Compound, Space group, System, Functional, Remark, Result, experiment
rhombohedral IrNiSn₄, R3̄m, -, PBEsol+DMFT, -, largest screened d-shell local moment in the paramagnetic phase 0.040 Bohr magnetons; maximum equal-time d-shell moment 0.963 Bohr magnetons; quasiparticle mass enhancement 1/Z 1.072, -
BaAsH, P21/m, -, PBEsol+SOC, doubtful: the gap is so narrow that the bands may be inverted, orientationally averaged effective hole mass (harmonic average) 0.243 m_0, -
LaYRhNi, Amm2, -, AM05, -, average DOS within approximately ±0.2 eV of the Fermi level 0.658 states/eV per atom; Fermi-surface average of vF 4.026 10⁵ m/s, -
rhombohedral La₂CaTiO₆, R3̄, -, HSE06 hybrid DFT, -, computed minimum direct band gap 5.070 eV, -
AlInN2, P-4m2, -, GGA-PBEsol, doubtful, average high-frequency dielectric constant 6.423; long-wavelength refractive index n∞ averaged over polarisation directions 2.534, -
trigonal TiSn₃S₃Se₅, P3m1, under uniaxial strain of -0.8% in the [11̄00] direction, rVV10, -, volume 24.7 Å^3/atom, -
orthorhombic Li₂CaSnTe₂Se₂, Fmm2, -, PBEsol+SOC, doubtful, me* 0.45 m_0, -
TaW3N4, Amm2, -, GGA-PBEsol, -, volume 10.2 Å^3/atom, -
monoclinic Sr₂SiO₄, P2₁/m, at 4 GPa, G0W0+BSE, -, lowest direct exciton binding energy 0.859 eV; first bright exciton energy EX 6.519 eV; n at 589 nm including e–h interaction 1.760, "Sr2SiO4 (phase not stated) at ambient pressure: refractive index 1.766 (at 486.1 nm, greatest principal value)"
ZnHfO3, R3c, -, DFT-LDA, -, ΔHf -2.93 eV atom⁻¹, -
1T-MoTe₂, -, -, r2SCAN+rVV10, -, ΔHf -0.12 eV atom⁻¹, "MoTe2 (P21/m): formation enthalpy -84 kJ/mol (powder, 298.15 K, quoted from O'Hare and Hope)"
tetragonal Ba₂ScTaO₆, P4/mmm, -, GGA-PBEsol, -, single-crystal elastic constant C33 332.9 GPa; single-crystal elastic constant C44 95.82 GPa; ν_VRH 0.240; polycrystalline longitudinal sound velocity 6.397 km s⁻¹; polycrystalline transverse sound velocity 3.741 km s⁻¹; Debye temperature (elastic) 514.7 K, -
CuAg2C3N3S3, Cm, "+3.6% biaxial strain in the (001) plane, other dimensions held", HSE12s, -, computed band gap Eg 3.39 eV, -
tetragonal TiPt₆Pd, P4/mmm, "(001) plane strained biaxially by +2%, remaining dimensions unchanged", MACE-MPA-0 (machine-learned potential), -, strain-induced change in total energy 17.66 meV per atom; mean in-plane stress σ∥ (positive = tensile) 8.663 GPa, -
Zn3HgS4, P-43m, -, HSE06 hybrid DFT, -, highest Gamma-point phonon wavenumber of the calculated cell 317.6 cm⁻¹, -
orthorhombic Ti₂MnVPt₄, Cmmm, -, GGA-PBEsol, doubtful, bulk modulus K 223 GPa, -